DFT results

PET-OMAD-S (machine-learned potential) run on hexagonal MgCo6Ge6 [No. 191], +3% isotropic strain within the (0001) plane finished: E_strained − E_unstrained = 22.27 meV/atom, ⟨σ_∥⟩ (tension positive) = 8.867 GPa
DFT-PBE run on orthorhombic HfZr2GeO8 [No. 38] finished: lattice parameter a = 3.616 Å, unit-cell parameter b = 6.941 Å, unit-cell edge length c = 10.84 Å, theoretical density = 6.853 g/cm^3, mean NN distance = 1.968 Å
revPBE+D3 run on wurtzite CdTe [P63mc] finished: formation energy per atom = -0.40 eV atom⁻¹ [experiment: CdTe (F-43m): formation enthalpy = -92.47 kJ/mol]
DFT-PBEsol run on tetragonal Ga3P2As [No. 119] finished: incompressibility = 80 GPa
DFT-PBE run on β-Li3PO4 finished: lattice parameter a = 6.148 Å, unit-cell parameter b = 5.275 Å, unit-cell edge length c = 4.898 Å, theoretical density = 2.421 g/cm^3, mean NN distance = 1.704 Å, minimum first-shell coordination distance d_min of P = 1.558 Å [experiment: a = 6.115, b = 5.234, c = 4.845 Å (on the paper's own axes), density = 2.478 g/cm³ (lithiophosphate)]
HSE06@PBE run on rhombohedral PbCdSe2 [No. 160] finished: calculated E_g = 1.55 eV
DFT-PBEsol run on tetragonal Cu8O3S [No. 111], +1% strain applied along the [110] axis finished: average strain perpendicular to the loading direction = -0.509 %
DFT-r2SCAN run on tetragonal BaSrTi2O6 [No. 123] finished: calculated E_g = 2.23 eV [experiment: Ba0.5Sr0.5TiO3 (alloy, Pm-3m): optical gap = 3.96 eV (film)]
PBE+D3(BJ) run on monoclinic ordered In0.25Ga0.75As [No. 8], +1.6% isotropic strain within the (100) plane finished: E_strained − E_unstrained = 5.443 meV/atom, ⟨σ_∥⟩ (tension positive) = 2.121 GPa
PBE0@PBE run on rhombohedral WS2 [No. 160], P = 3 GPa finished: calculated E_g = 1.90 eV [experiment: WS2 (3R, R3m) at ambient pressure: optical gap = 2.07 eV]
DFT-r2SCAN run on monoclinic ordered W0.8Mo0.2N [No. 8], P = 12 GPa finished: lattice parameter a = 12.47 Å, unit-cell parameter b = 2.829 Å, unit-cell edge length c = 5.685 Å, theoretical density = 15.05 g/cm^3, mean NN distance = 2.152 Å, minimum first-shell coordination distance d_min of W = 2.129 Å
DFT-PBEsol run on tetragonal PbCaTa2O6 [No. 123], P = 8 GPa finished: DOS within ~0.2 eV of E_F = 0.364 states/eV per atom
GW (G0W0 from PBE) run on rock-salt NaF, +1.5% isotropic strain within the (111) plane finished: calculated minimum direct band gap = 10.45 eV [experiment: unstrained NaF (Fm-3m): band gap = 11.5 eV (approximate value)]
DFT-PBEsol run on tetragonal SrHfB4C4 [No. 83] finished: DOS within ~0.2 eV of E_F = 0.088 states/eV per atom
DFT-PBEsol run on rhombohedral ordered InP0.875As0.125 [No. 146], -3.6% strain applied along the [0001] axis finished: mean atomic volume = 22.9 Å3/atom
GFN1-xTB (tight binding) run on trigonal Ge2SiC [No. 156] finished: mean atomic volume = 18.2 Å3/atom
DFT-PBE run on tetragonal LiInO2, +1% strain applied along the [001] axis finished: wavenumber of the lowest-lying optical phonon at the Brillouin zone centre (negative if imaginary) = 121.2 1/cm
DFT-PBEsol run on rhombohedral Y2ScAlN4 [No. 160], [1-100]–[11-20] shear strain: +3% (remark: doubtful: the gap is so narrow that the bands may be crossed or inverted) finished: calculated E_g = 0.13 eV
DFT-PBEsol run on cubic AgF [No. 221], +2% equibiaxial strain in (001), other strain components zero (remark: doubtful) finished: DOS within ~0.2 eV of E_F = 0.144 states/eV per atom
MACE-MPA-0 (machine-learned potential) run on RuNiSi4 [R-3m], at 3 GPa finished: mean atomic volume = 14.1 Å3/atom
r2SCAN+D3(BJ) run on monoclinic Sb2STe2 [No. 8], P = 3 GPa finished: longest center-to-vertex distance in the Sb coordination polyhedron = 3.150 Å, ΔV/V = -9.826 %
DFT-PBE run on rhombohedral BaFe2HfO6 [No. 146] finished: mean atomic volume = 12.7 Å3/atom
DFT-PBEsol run on cubic SrSnO3 [No. 221], at the lattice parameters of SrRuO3 finished: mean NN distance = 2.114 Å, average distance from the Sn site to its 6 nearest neighbors = 1.953 Å
PW91 run on hexagonal ZnCdAsCl [No. 187] finished: formation energy per atom = -0.30 eV atom⁻¹